Computed values

With MACE-MPA-0 (machine-learned potential), we obtain for ordered Zn0.5Cd0.5O [#123] (biaxial ε∥ = +3.6%, (100) plane) a softest optical mode frequency at q = 0 (negative if unstable) of -171.3 cm^-1. Calculations on rhombohedral BiFeO3 [R3c] (+1.5% biaxial strain in the (0001) plane, other dimensions held) with SevenNet-l3i5 (machine-learned potential) yield an elastic strain energy of 5.304 meV/atom and a ⟨σ∥⟩ (tension positive) of 4.277 GPa. Calculations on ordered AlSe0.5S0.5 [#187] with PBE+D3(BJ) yield a computed smallest valence-to-conduction band gap at the same k-point of 2.348 eV. With MACE-MPA-0 (machine-learned potential), we obtain for ordered ZnSe0.5Te0.5 [#26] an E − E(P3m1 ordering) of -9.827 meV/atom. With DFT-PBEsol, we obtain for NaAlTe2 [I4/mcm] (+4.5% uniaxial strain along [100]) (remark: doubtful) a reciprocal of the direction-averaged inverse hole effective mass of 0.683 m_e. Calculations on Si2GeO6 [C222] with GLLB-SC yield a computed bandgap of 8.18 eV. With PBEsol+U, we obtain for Eu3CdO4 [#221] a computed bandgap of 0.00 eV. With DFT-PBE, we obtain for AlTaO4 [#12] a reciprocal of the direction-averaged inverse hole effective mass of 2.788 m_e. With WC, we obtain for Ge2ZrTiO6 [Fm-3m] an electron band mass of 0.28 m_e. Calculations on ordered Hf0.5Ti0.5O2 [#166] (using the HfZrO4 cell parameters) with DFT-PBEsol yield a mean nearest-neighbor separation of 2.124 Å and a ⟨d⟩ from the Ti site to its 8 NNs of 2.146 Å. Calculations on InGa3Al2N6 [Cm] with DFT-PBE yield a cell volume per atom of 12.0 Å³ per atom. With DFT (LDA), we obtain for a two-dimensional crystal of WReTe4 a D(E) averaged from about 0.2 eV below to about 0.2 eV above EF of 0.342 states/eV per atom. Calculations on Sr2ZrTiO6 [#123] with DFT-r2SCAN yield a ΔHf of -3.52 eV per atom. Calculations on HfZrSnSe6 [#156] with revPBE yield a reciprocal of the direction-averaged inverse hole effective mass of 0.276 m_e. Calculations on CdMn2O3 [C2/m] (spins alternating (010) planes) with DFT (LDA) (remark: doubtful: it includes the strain energy of another functional's geometry) yield an energy relative to the FM-initialized state of -60.55 meV per Mn atom. Calculations on Pb4SSe2Te [Pm] with rev-vdW-DF2 yield an avg. 1NN shell distance (Pb site) of 3.012 Å. Calculations on Li2TaNbO6 [#148] ((11-20) in-plane biaxial strain of -4.5%, no out-of-plane cell relaxation) with PET-MAD-S 1.6 (machine-learned potential) yield an elastic strain energy of 55.80 meV/atom and a ⟨σ∥⟩ (tension positive) of -20.86 GPa. With DFT-PBE, we obtain for ScPb2SbO6 [#123] (biaxial ε∥ = +3.6%, (100) plane) an electron band mass of 0.35 m_e. With DFT-PBEsol, we obtain for Sc2GaAlO6 [Cm] (+2.4% biaxial strain in the (100) plane) an electron band mass of 0.45 m_e. With WC, we obtain for Pb2Mo3C3Sn2 [#156] (remark: doubtful: it includes the strain energy of another functional's geometry) a ΔHf of 0.46 eV per atom. In the lab, CuBr (F-43m) shows a volume of 23.09 Å³/atom (diffraction). With PET-MAD-S 1.6 (machine-learned potential), we obtain for gamma-CuBr a cell volume per atom of 22.5 Å³ per atom. When unstrained SiC (6H, P63mc) is measured, the hole mass is 1 m_e (single overall value). Calculations on 6H-SiC [#186] ([0001] axis strained uniaxially by +3%) with DFT-PBEsol yield a reciprocal of the direction-averaged inverse hole effective mass of 0.688 m_e. Calculations on VTa2NbS8 [#47] (biaxial ε∥ = -2%, (001) plane) with DFT-PBEsol yield a cell volume per atom of 18.5 Å³ per atom. Calculations on a two-dimensional crystal of In6Te3Se2S with PBE+D3(BJ) yield a reciprocal of the direction-averaged inverse hole effective mass of 0.586 m_e. Measurements on PtS (tetragonal, B17, P42/mmc) find a band gap of 0.64 eV (polycrystal, thermal gap, p-type). Calculations on PtS [P42/m] with RPBE (remark: doubtful: the gap is so narrow that the bands may be crossed or inverted) yield a computed bandgap of 0.09 eV. With PW91, we obtain for ordered MgS0.75Te0.25 [#6] an electron band mass of 0.23 m_e. Calculations on In2Al4NP5 [Cm] (+1.5% uniaxial strain along [100], other dimensions held) with DFT-r2SCAN yield a mean nearest-neighbor separation of 2.262 Å, a minimum distance from In to its nearest neighbors of 2.250 Å and a maximum distance from In to its first-shell neighbors of 2.554 Å. Calculations on Nb2VCN2 [#107] with SevenNet-l3i5 (machine-learned potential) yield a ΔHf of -0.78 eV per atom. Calculations on CuPt-ordered InAs0.5Sb0.5 (biaxial ε∥ = -1.5%, (10-10) plane) with CHGNet 0.3.0 (machine-learned potential) yield an elastic strain energy of 0.168 meV/atom and a ⟨σ∥⟩ (tension positive) of -0.040 GPa. Calculations on SnGe2O6 [#5] (biaxial ε∥ = +2%, (010) plane) with DFT-PBEsol yield a cell volume per atom of 15.1 Å³ per atom. Experimentally, unstrained LaNbO4 (monoclinic fergusonite, C2/c) has a band gap of 4.35 eV (powder, UV-vis diffuse reflectance). Calculations on LaNbO4 [#115] (using the YNbO4 cell parameters) with DFT-PBEsol yield a computed smallest valence-to-conduction band gap at the same k-point of 1.239 eV. With DFT (LDA), we obtain for simple cubic Si (P = 10 GPa) a D(E) averaged from about 0.2 eV below to about 0.2 eV above EF of 0.398 states/eV per atom and a mean Fermi velocity ⟨vF⟩ of 13.31 10⁵ m/s.